## AgSnF₆ [P-1, No. 2]
r2SCAN results
remark: without LO-TO splitting
maximum zone-center phonon frequency (no LO-TO splitting): 598 cm⁻¹

## Mg₆IrAg₂ [P-3m1, No. 164]
PET-OMAD-S (machine-learned potential) results
remark: without LO-TO splitting
maximum zone-center phonon frequency (no LO-TO splitting): 296 cm⁻¹

## chalcopyrite CuInSe₂ [I-42d, No. 122]
PBEsol results
remark: without LO-TO splitting
maximum zone-center phonon frequency (no LO-TO splitting): 211 cm⁻¹
observed: highest zone-centre phonon = 212 cm⁻¹ (unpolarised far-infrared reflectivity)

## Ti2HfNbRu4 [P4/mmm]
PBEsol results
remark: without LO-TO splitting
maximum zone-center phonon frequency (no LO-TO splitting): 300 cm⁻¹

## BaSrZnAs₂ [Cmc2₁, No. 36]
PBEsol results
remark: without LO-TO splitting
maximum zone-center phonon frequency (no LO-TO splitting): 188 cm⁻¹

## CaMg2Ag2 [I4/mmm]
HSE06 results
remark: without LO-TO splitting
maximum zone-center phonon frequency (no LO-TO splitting): 266 cm⁻¹

## TaCr₂Mn [F-43m, No. 216]
PBEsol results
remark: without LO-TO splitting
maximum zone-center phonon frequency (no LO-TO splitting): 282 cm⁻¹

## Ba₂CuAuO₄ [P4/mmm, No. 123], -1% biaxial strain in the (100) plane
r2SCAN results
remark: without LO-TO splitting
maximum zone-center phonon frequency (no LO-TO splitting): 588 cm⁻¹

## AgCu₂PS₄ [Pmn2₁, No. 31], -0.8% biaxial strain in the (001) plane
r2SCAN results
remark: without LO-TO splitting
maximum zone-center phonon frequency (no LO-TO splitting): 506 cm⁻¹

## NH₄I [Imm2, No. 44], on the lattice of NH4At
r2SCAN+D3(BJ)-ATM results
remark: without LO-TO splitting
maximum zone-center phonon frequency (no LO-TO splitting): 3435 cm⁻¹

## GeC [R3m, No. 160], on the lattice of SiC
r2SCAN results
remark: without LO-TO splitting
maximum zone-center phonon frequency (no LO-TO splitting): 926 cm⁻¹

## wolframite-type MgWO₄, +1% biaxial strain in the (001) plane
PET-OMAD-S (machine-learned potential) results
remark: without LO-TO splitting
maximum zone-center phonon frequency (no LO-TO splitting): 887 cm⁻¹
observed: unstrained MgWO4 (wolframite, P2/c): highest zone-centre phonon = 916.8 cm⁻¹ (single crystal, Raman scattering)